Q: What does B1WC give for WTe2 [R3m]?
A: The calculated min. direct gap is 1.853 eV.

In the lab, LaScO3 (Pnma) shows a band gap of 6.0 eV (onset of optical conductivity).
Q: What does DD-RSH-CAM give for LaScO3 [R-3]?
A: The calculated min. direct gap is 6.979 eV.

Q: What does PBEsol give for orthorhombic MgZn3Se3Te [Amm2] (-3% biaxial strain in the (001) plane)?
A: The calculated min. direct gap is 1.046 eV.

Task: estimate the PBEsol result for monoclinic ordered Ge0.625Si0.375 [Cm] (+2% biaxial strain in the (010) plane, other dimensions held).
Answer: calculated min. direct gap 0.426 eV

Task: estimate the M11-L result for rhombohedral FrKF2 [R-3m] (-3.6% biaxial strain in the (0001) plane, other dimensions held).
Answer: calculated min. direct gap 5.841 eV

Task: estimate the evGW0@r2SCAN result for NaAg2GaCl6 [R3].
Answer: calculated min. direct gap 4.684 eV

Q: What does DSH give for rhombohedral perovskite KNbO3 (+1% uniaxial strain along [1-100]) (remark: doubtful: the cells may differ in a second way, such as a distortion that only some of them made, so their differences needn't come from the stated change)?
A: The calculated min. direct gap is 5.539 eV.

Task: estimate the PBEsol result for monoclinic CsRbK2I4 [P2/m] (at 1 GPa).
Answer: calculated min. direct gap 3.949 eV

Q: What does HSE06 give for rhombohedral KTlSr2Br6 [R3]?
A: The calculated min. direct gap is 5.152 eV.

Q: What does B3LYP+SOC give for trigonal Pb3Se2Te [P-3m1]?
A: The calculated min. direct gap is 0.537 eV.

Q: What does B1WC give for cubic ScOF [F-43m]?
A: The calculated min. direct gap is 6.711 eV.

In experiments on AlN (P63mc), the band gap is 6.28 eV (wurtzite, 300 K).
Task: estimate the MN12-L result for AlN.
Answer: calculated min. direct gap 5.296 eV

Task: estimate the HSE06 result for cubic Na3TeF [Pm-3m] (at 6 GPa).
Answer: calculated min. direct gap 4.257 eV

Q: What does HSEsol give for trigonal SbSCl [P3m1]?
A: The calculated min. direct gap is 1.702 eV.

Task: estimate the HISS result for RbKS5 [Cm] (at 4.5 GPa).
Answer: calculated min. direct gap 2.664 eV

Task: estimate the HSE06 result for trigonal CsCdTlCl6 [P312] (+1.5% biaxial strain in the (0001) plane, other dimensions held).
Answer: calculated min. direct gap 3.424 eV

Q: What does DD-RSH-CAM give for HfZrO4 [P-421m]?
A: The calculated min. direct gap is 6.627 eV.

Q: What does HSE06 give for Sr3TaVO8 [R3m] (on the lattice of Sr3VAsO8)?
A: The calculated min. direct gap is 5.620 eV.

Q: What does r2SCAN give for Na2HgS2 [I4/mmm]?
A: The calculated min. direct gap is 2.158 eV.

Q: What does HSE06 give for rhombohedral Cd2ScBiO6 [R3]?
A: The calculated min. direct gap is 2.756 eV.

Task: estimate the PBEsol result for tetragonal Rb2GeF2Cl4 [I4/mmm] (on the lattice of Cs2GeF2Cl4).
Answer: calculated min. direct gap 3.005 eV

Q: What does HSE06 give for rhombohedral Pb3SnS4 [R-3m]?
A: The calculated min. direct gap is 0.531 eV.

Task: estimate the optB88-vdW result for trigonal Al3NP2 [P3m1] (at 10 GPa).
Answer: calculated min. direct gap 0.281 eV

Task: estimate the HSE06 result for Cs2Na3LiF6 [C2].
Answer: calculated min. direct gap 8.124 eV

Task: estimate the HSE06 result for monoclinic HgGa2PbBr4 [C2/m].
Answer: calculated min. direct gap 2.849 eV and hole effective mass (harmonic mean over directions) 0.644 mₑ

Task: estimate the PBEsol result for orthorhombic Sc5AlN6 [Cmmm] (remark: doubtful: the gap is so narrow that the bands may be crossed or inverted).
Answer: calculated min. direct gap 0.122 eV

Task: estimate the BLYP result for NaAgCaSnS4 [I-4].
Answer: calculated min. direct gap 1.294 eV

Task: estimate the DSH result for orthorhombic CsRbSbF5 [Amm2] (-0.8% biaxial strain in the (100) plane).
Answer: calculated min. direct gap 8.620 eV

Task: estimate the HSE06 result for monoclinic Na2ZnSnSTe3 [Cm] (on the lattice of Ag2ZnSnSTe3).
Answer: calculated min. direct gap 1.254 eV

Experimentally, As2Se3 (phase not stated) has a smallest direct gap of 2.2 eV (single crystal, optical absorption and photoconduction).
Task: estimate the PBE0 result for As2Se3 [Pnma] (remark: doubtful: the k-mesh, or the interpolation on it, may be too coarse).
Answer: calculated min. direct gap 1.800 eV

Task: estimate the PBEsol result for SnBeSeTe [P63mc].
Answer: calculated min. direct gap 1.659 eV

Task: estimate the PBEsol result for K2CdGeS4 [I-4] (on the lattice of K2CdGeSe4).
Answer: calculated min. direct gap 1.933 eV